Calculated properties

When trigonal gallium aluminum arsenide GaAl2As3 (P3m1) (+2.4% isotropic strain within the (0001) plane) is calculated with HSE06 hybrid DFT, the calculated smallest direct gap is 1.425 eV.
We ran DFT (PBE) on hexagonal tungsten mononitride (P63mc) (remark: doubtful: it includes the strain energy of another functional's geometry) and found that its energy of formation is -0.39 eV/atom. When WN (phase not stated) is measured, the formation enthalpy is -24 kJ/mol.
When Sc2AlN3 (C2/m) is calculated with PET-OMAD-S (machine-learned potential), the shear modulus (Hill average) is 163.1 GPa, the Young's modulus (Hill average) is 390.2 GPa, the Poisson's ratio (Hill average) is 0.196, the longitudinal speed of sound in a polycrystal is 10.06 km/s, the transverse speed of sound in a polycrystal is 6.188 km/s and the elastic Debye temperature is 933.7 K.
When hexagonal Pd2SeTe (P-6m2) (under biaxial strain of +2% in the (0001) plane, other dimensions fixed) is calculated with DFT (PBE), the calculated band gap is 0.00 eV.
We ran r2SCAN meta-GGA on tetragonal thallium lead telluride Tl4PbTe3 (I4/mcm) (under biaxial strain of +2.25% in the (001) plane, other dimensions fixed) and found that its energy relative to the unstrained cell is 6.928 meV/atom and its mean in-plane stress, positive in tension is 1.409 GPa.
We ran DFT (PBEsol) on Cs2PNO6 (Pm) (+2% biaxial strain in the (100) plane) and found that its energy relative to the unstrained cell is 0.436 meV/atom and its mean in-plane stress, positive in tension is 0.193 GPa.
When orthorhombic SRO (Imma) (-3% isotropic strain within the (001) plane) is calculated with DFT (PBEsol), the net moment is 0.33 μB/atom. Measurements on unstrained SrRuO3 (orthorhombic perovskite, Pnma) find a saturation moment per atom of 0.28 μB.
We ran SevenNet-0 (machine-learned potential) on trigonal stannic oxide (P3121) and found that its energy of formation is -1.37 eV/atom. Measurements on SnO2 (tetragonal, P42/mnm) find a formation enthalpy of -580.7 kJ/mol (298 K).
When low quartz (silicon dioxide) (at a pressure of 16 GPa) is calculated with HSEsol, the calculated band gap is 8.50 eV. In the lab, SiO2 (quartz, P3121) at ambient pressure shows a band gap of 9.0 eV (approximate).
When KPb2PI2 (P-6m2) (at 2 GPa) is calculated with DFT (PBE), the volume is 34.0 Å³/atom.
We ran DFT (PBEsol) on trigonal Nb2TiCN2 (P3m1) (under uniaxial strain of +2.4% in the [11-20] direction) and found that its density of states within about 0.2 eV of the Fermi level is 0.447 states/eV per atom, its energy relative to the unstrained cell is 6.058 meV/atom and its uniaxial stress, positive in tension is 8.495 GPa.
We ran DFT-LDA on rutile magnesium fluoride (P42/mnm) (at a pressure of 5 GPa) and found that its calculated smallest direct gap is 7.026 eV. When MgF2 (P42/mnm) at ambient pressure is measured, the band gap is 12.0 eV.
When trigonal cadmium tin nitride (P3m1) (at a pressure of 3 GPa) is calculated with PET-OMat-S (machine-learned potential), the volume is 16.0 Å³/atom.
We ran PBE+D3(BJ) on hexagonal bismuth telluride chloride (P63mc) and found that its volume is 32.4 Å³/atom.
When tetragonal lanthanum chromium oxide La2CrO6 (I-42m) (-1% isotropic strain within the (001) plane) is calculated with DFT (PBE) (remark: doubtful), the mean electron mass is 1.50 m_e.
When NaLiSi2 (Imm2) is calculated with DFT (PBEsol), the energy of formation is 0.31 eV/atom.
We ran DFT (PBEsol) on VCoSi (F-43m) and found that its lattice constant a is 5.375 Å, its density is 5.901 g/cm³ and its mean distance to the nearest neighbour is 2.327 Å.
We ran DFT (PBE) on Ge5Si9 (C2) and found that its volume is 21.6 Å³/atom.
When hexagonal SiGe (P63/mmc) is calculated with r2SCAN meta-GGA, the density of states within about 0.2 eV of the Fermi level is 0.337 states/eV per atom and the mean Fermi velocity is 11.78 10⁵ m/s.
When rock salt zirconium mononitride (+1.5% isotropic strain within the (001) plane) is calculated with vdW-DF2 (remark: without LO-TO splitting), the top optical phonon is 441 cm-1.
We ran DFT (PBE) on cubic cesium hexachlororhenate (Fm-3m) and found that its largest spin moment on one atom is 2.477 μB.
When BeZnS2 (R3m) (+3% biaxial strain in the (0001) plane) is calculated with r2SCAN meta-GGA (remark: without LO-TO splitting), the top optical phonon is 568 cm-1.
We ran optB86b-vdW on D023 zirconium trialuminide (I4/mmm) and found that its energy of formation is -0.50 eV/atom. In the lab, ZrAl3 (I4/mmm) shows a formation enthalpy of -206 kJ/mol, or -0.535 eV per atom (at 298 K, by solution calorimetry).
We ran r²SCAN0 on triclinic sodium zinc tin oxide Na2ZnSnO4 (P1) (remark: doubtful: it includes the strain energy of another functional's geometry) and found that its energy relative to the C2/m order is 16.80 meV/atom.
When trigonal niobium tungsten molybdenum sulfide NbWMo2S8 (P3m1) is calculated with GFN1-xTB (tight binding), the shear modulus (Hill average) is 22.65 GPa, the Young's modulus (Hill average) is 59.88 GPa, the elastic constant C11 is 154.8 GPa, the elastic constant C12 is 40.22 GPa, the elastic constant C13 is 12.89 GPa and the elastic constant C33 is 89.39 GPa.
We ran SevenNet-l3i5 (machine-learned potential) on tetragonal Fe-Co-Ni compound FeCo2Ni (I4/mmm) and found that its bulk modulus is 205 GPa.
We ran WC on NiAs-type CrSb (P63/mmc) (-1% uniaxial strain along [11-20]) and found that its density of states within about 0.2 eV of the Fermi level is 0.574 states/eV per atom, its mean Fermi velocity is 4.594 10⁵ m/s, its spin polarisation near the Fermi level is 31.34 % and its largest spin moment on one atom is 2.821 μB. When unstrained CrSb (B8_1 (NiAs type), P63/mmc) is measured, the ordered moment is 2.7 μB (for Cr, given as 2S, below Neel point, neutron diffraction).
We ran DFT (PBEsol) on monoclinic Mg2PbSeTe2 (Cm) and found that its energy of formation is -0.67 eV/atom.
When Zr2Ti2Si3Ge (Pm) is calculated with PET-OMat-S (machine-learned potential), the energy of formation is -0.78 eV/atom.
When monoclinic Sb4O4SeTe (C2/m) is calculated with PBE+D3(BJ) (remark: doubtful), the mean distance to the nearest neighbour is 2.373 Å.
When a sheet of WV2MoO10 is calculated with HSEsol, the largest spin moment on one atom is 1.029 μB.
When monoclinic SnSi3O8 (P2/m) is calculated with MACE-MPA-0+D3(BJ) (machine-learned potential), the shear modulus (Hill average) is 165.4 GPa, the Young's modulus (Hill average) is 410.3 GPa, the Poisson's ratio (Hill average) is 0.240, the longitudinal speed of sound in a polycrystal is 9.738 km/s, the transverse speed of sound in a polycrystal is 5.692 km/s and the elastic Debye temperature is 904.5 K.